Computed values

Task: estimate the r²SCAN+rVV10 result for (Ga, Li) co-doped anatase TiO2 (1 Ga_Ti + 1 Li_i in 16 f.u.) (lowest in energy of the arrangements tried, cell shape and volume relaxed, space group C2, parent anatase cell axes with a ≤ b) (remark: not checked against measurements).
Answer: cell length a 3.789 angstrom, b 3.789 angstrom, c 9.503 angstrom and cell volume divided by the number of formula units 34.10 Å3

Task: estimate the r²SCAN+rVV10 result for the 180° domain wall on (010) in polar orthorhombic (Pca21) Zr0.750Ti0.250O2 (with the tetragonal pattern reversed and the polar layers in register, which is locally Pbca, one random arrangement of 168 sites).
Answer: a-axis length of the single-domain crystal 5.295 angstrom, lattice constant b (of a single domain) 4.983 Å and cell length c (monodomain) 5.030 angstrom

Task: estimate the r2SCAN meta-GGA result for GaN:B (8.33 cat%), layered hexagonal structure with the layers fixed flat (0% biaxial strain relative to the wurtzite phase's (0001) plane, one Ga44B4N48 SQS cell) (remark: not checked against measurements).
Answer: a-axis lattice parameter 3.132 angstrom and lattice parameter c 5.273 angstrom

Q: What does r²SCAN+rVV10 give for polar orthorhombic (Pca21) ZrO2 with Er on 6.25% of the cation sites and compensating vacancies on 1.56% of the O sites ((001) film at 0% biaxial strain, one quasi-random Zr30Er2O63 cell) (remark: not checked against measurements)?
A: The a-axis lattice parameter is 5.279 angstrom, the lattice parameter b is 5.075 angstrom and the lattice parameter c is 5.110 angstrom.

Task: estimate the GGA-PBEsol result for Ti/C co-substituted wurtzite Al0.67Sc0.33N (8.33% of cation sites Ti, 8.33% of anion sites C) (unstressed, disorder represented by a single Al28Sc16Ti4C4N44 quasirandom cell) (remark: not checked against measurements).
Answer: a-axis lattice parameter 3.317 angstrom and lattice parameter c 4.892 angstrom

Q: What does DFT-LDA give for wurtzite AlN with Mg on 37.5% of the cation sites and W on 12.5% of the cation sites (stress-free, one quasi-random Al24Mg18W6N48 cell) (remark: not checked against measurements)?
A: The a-axis lattice parameter is 3.259 angstrom and the lattice parameter c is 4.903 angstrom.

Task: estimate the r²SCAN+rVV10 result for polar orthorhombic (Pca21) HfO2 with Ce on 12.5% of the cation sites ((001) film at 0% biaxial strain, one quasi-random Hf28Ce4O64 cell) (remark: not checked against measurements).
Answer: a-axis lattice parameter 5.272 angstrom, lattice parameter b 5.073 angstrom and lattice parameter c 5.105 angstrom

Task: estimate the DFT-LDA result for the Ruddlesden–Popper (RP) compound Ba4Zr3O10 (stress-free, space group Cmce, the ideal Ruddlesden-Popper cell's axes a ≤ b) (remark: this method missed its lab check; its symmetry isn't settled; one mode may be slightly unstable).
Answer: cell length a 4.150 angstrom, b 4.150 angstrom, c 29.730 angstrom and cell volume divided by the number of formula units 256.06 Å3

Task: estimate the GGA-PBEsol result for zinc blende Al0.75Sc0.25N doped with Zr on 18.8% of cation sites, charge-compensated by cation vacancies on 6.25% of cation sites (unstressed, disorder represented by a single Al24Sc12Zr9N48 quasirandom cell) (remark: not checked against measurements).
Answer: a-axis lattice parameter 4.608 angstrom

Task: estimate the GGA-PBEsol result for Lu-doped wurtzite GaN with Lu on 16.7% of cation sites (unstressed, disorder represented by a single Ga40Lu8N48 quasirandom cell) (remark: not checked against measurements).
Answer: a-axis lattice parameter 3.269 angstrom and lattice parameter c 5.238 angstrom

Task: estimate the r²SCAN+rVV10 result for AlN:Gd (16.7 cat%), layered hexagonal structure with the layers fixed flat (unstressed, disorder represented by a single Al40Gd8N48 quasirandom cell) (remark: not checked against measurements).
Answer: a-axis lattice parameter 3.417 angstrom and lattice parameter c 4.387 angstrom

Q: What does DFT-LDA give for Mg-Ti co-doped wurtzite AlN with 8.33% Mg and 8.33% Ti on the cation sites ((0001) epitaxial film, +2% biaxial strain, alloy modeled by one Al40Mg4Ti4N48 SQS) (remark: not checked against measurements)?
A: The a-axis lattice parameter is 3.193 angstrom and the lattice parameter c is 4.853 angstrom.

Task: estimate the HSE06 hybrid DFT result for HfO2:Ce (Pca2₁, Ce on 25% of cation sites) (unstressed, disorder represented by a single Hf24Ce8O64 quasirandom cell) (remark: not checked against measurements).
Answer: a-axis lattice parameter 5.318 angstrom, lattice parameter b 5.142 angstrom and lattice parameter c 5.167 angstrom

Task: estimate the GGA-PBEsol result for rocksalt-structured GaN with substitutional Y at a cation fraction of 4.17% (unstressed, disorder represented by a single Ga46Y2N48 quasirandom cell) (remark: not checked against measurements).
Answer: a-axis lattice parameter 4.255 angstrom

Q: What does GGA-PBEsol give for the perovskite modification of SrTiO3 ((001) film clamped to the lattice of BaSnO3, space group Ima2, pseudocubic axes a ≤ b) (remark: not checked against measurements)?
A: The cell length a is 4.122 angstrom, the b is 4.122 angstrom, the c is 3.731 angstrom, the cell volume divided by the number of formula units is 63.39 Å3 and the average cation–anion–cation bond angle between linked octahedra is 162.7 deg.

Task: estimate the r²SCAN+rVV10 result for polar orthorhombic (Pca21) ZrO2 with Ca on 6.25% of the cation sites and compensating vacancies on 3.12% of the O sites (stress-free, one quasi-random Zr30Ca2O62 cell) (remark: not checked against measurements; the polar phase is strongly distorted).
Answer: a-axis lattice parameter 5.221 angstrom, lattice parameter b 5.091 angstrom and lattice parameter c 5.134 angstrom

Task: estimate the r²SCAN+rVV10 result for polar orthorhombic ZrO2 (space group 29) with cation-site Ba at 3.12% and compensating O vacancies on 1.56% of the O sublattice ((001) epitaxial film, +3% biaxial strain, alloy modeled by one Zr31BaO63 SQS) (remark: not checked against measurements).
Answer: a-axis lattice parameter 5.450 angstrom, lattice parameter b 5.214 angstrom and lattice parameter c 5.030 angstrom

Q: What does GGA-PBEsol give for In-doped wurtzite AlN with In on 33.3% of cation sites ((0001) epitaxial film, +3% biaxial strain, alloy modeled by one Al32In16N48 SQS) (remark: not checked against measurements)?
A: The a-axis lattice parameter is 3.344 angstrom and the lattice parameter c is 5.130 angstrom.

Q: What does r2SCAN meta-GGA give for hexagonal barium titanium sulfide [P6_3/mmc, No. 194]?
A: The a-axis length is 6.782 angstrom and the c is 5.836 angstrom.
Experiment gives it a = 6.743, c = 5.832 Å (2H-BaNiO3 type).

Task: estimate the r2SCAN meta-GGA result for Ca-Ti co-doped wurtzite GaN with 25% Ca and 25% Ti on the cation sites (unstressed, disorder represented by a single Ga24Ca12Ti12N48 quasirandom cell) (remark: not checked against measurements).
Answer: a-axis lattice parameter 3.377 angstrom and lattice parameter c 5.257 angstrom

Q: What does r2SCAN meta-GGA give for W3Ni2N [P4132]?
A: The a-axis length is 6.625 angstrom.
Experiment gives W3Ni2N (P4132) a = 6.663 Å (powder X-ray diffraction).

Q: What does DFT-LDA give for Gd-doped wurtzite AlN with Gd on 16.7% of cation sites ((0001) epitaxial film, +3% biaxial strain, alloy modeled by one Al40Gd8N48 SQS) (remark: not checked against measurements)?
A: The a-axis lattice parameter is 3.304 angstrom and the lattice parameter c is 4.930 angstrom.

Task: estimate the GGA-PBEsol result for MgO:Be (rock salt, 4 Be_Mg in 16 f.u.) (one special quasirandom structure, (111) film biaxially strained by 0%, space group P1, pseudocubic a ≤ b ≤ c) (remark: not checked against measurements; for one orientation of the dopants).
Answer: cell length a 4.163 angstrom, b 4.168 angstrom, c 4.197 angstrom, cell volume divided by the number of formula units 18.19 Å3 and largest absolute difference between a cell angle and 90° 1.4 deg

Task: estimate the GGA-PBEsol result for polar orthorhombic HfO2 (space group 29) with cation-site Ca at 3.12% and compensating O vacancies on 1.56% of the O sublattice ((001) epitaxial film, -2% biaxial strain, alloy modeled by one Hf31CaO63 SQS) (remark: not checked against measurements).
Answer: a-axis lattice parameter 5.128 angstrom, lattice parameter b 4.921 angstrom and lattice parameter c 5.132 angstrom

Q: What does DFT-LDA give for perovskite NaTaO3 ((001) film at -3% biaxial strain, space group Pna21, pseudocubic axes a ≤ b) (remark: not checked against measurements)?
A: The cell length a is 3.731 angstrom, the b is 3.731 angstrom, the c is 3.917 angstrom, the cell volume divided by the number of formula units is 54.52 Å3 and the average cation–anion–cation bond angle between linked octahedra is 151.7 deg.

Task: estimate the r²SCAN+rVV10 result for polar orthorhombic (Pca21) Hf0.5Zr0.5O2 with Ca on 6.25% of the cation sites and W on 6.25% of the cation sites (stress-free, one quasi-random Hf14Zr14Ca2W2O64 cell) (remark: not checked against measurements).
Answer: a-axis lattice parameter 5.253 angstrom, lattice parameter b 5.047 angstrom and lattice parameter c 5.074 angstrom

Task: estimate the r²SCAN+rVV10 result for rutile TiO2 with 1 Mg for Ti and 1 O vacancy in 8 formula units (lowest arrangement found, (110) film clamped to the lattice of MoO2, space group P1, the ideal rutile cell's axes a ≤ b) (remark: not checked against measurements; for one orientation of the dopants).
Answer: cell length a 4.775 angstrom, b 4.786 angstrom, c 2.781 angstrom, cell volume divided by the number of formula units 31.78 Å3 and largest absolute difference between a cell angle and 90° 0.1 deg

Q: What does GGA-PBEsol give for a (111) superlattice of perovskite SrTiO3 and LaScO3 (1 and 1 cation planes in turn, stress-free, space group Pc, pseudocubic axes a ≤ b ≤ c) (remark: not checked against measurements)?
A: The cell length a is 3.951 angstrom, the b is 3.963 angstrom, the c is 3.963 angstrom, the cell volume divided by the number of formula units is 62.04 Å3, the average cation–anion–cation bond angle between linked octahedra is 156.6 deg and the largest absolute difference between a cell angle and 90° is 0.4 deg.

Task: estimate the r2SCAN meta-GGA result for Lu-doped wurtzite GaN with Lu on 16.7% of cation sites ((0001) epitaxial film, +1% biaxial strain, alloy modeled by one Ga40Lu8N48 SQS) (remark: not checked against measurements).
Answer: a-axis lattice parameter 3.305 angstrom and lattice parameter c 5.202 angstrom

Q: What does r2SCAN meta-GGA give for TiP-type zirconium monoarsenide [P6_3/mmc, No. 194]?
A: The a-axis length is 3.831 angstrom and the c is 12.893 angstrom.
In experiments on it, a = 3.805 Å (powder X-ray diffraction).

Q: What does r2SCAN meta-GGA give for Ga-doped wurtzite AlN with Ga on 66.7% of cation sites (unstressed, disorder represented by a single Ga32Al16N48 quasirandom cell)?
A: The a-axis lattice parameter is 3.157 angstrom and the lattice parameter c is 5.124 angstrom.

Q: What does r²SCAN+rVV10 give for the perovskite modification of KTaO3 (film orientation (001), biaxial strain +2%, space group Amm2 (No. 38), pseudocubic frame with a ≤ b) (remark: not checked against measurements)?
A: The cell length a is 4.062 angstrom, the b is 4.062 angstrom, the c is 3.947 angstrom, the cell volume divided by the number of formula units is 65.11 Å3 and the average cation–anion–cation bond angle between linked octahedra is 173.8 deg.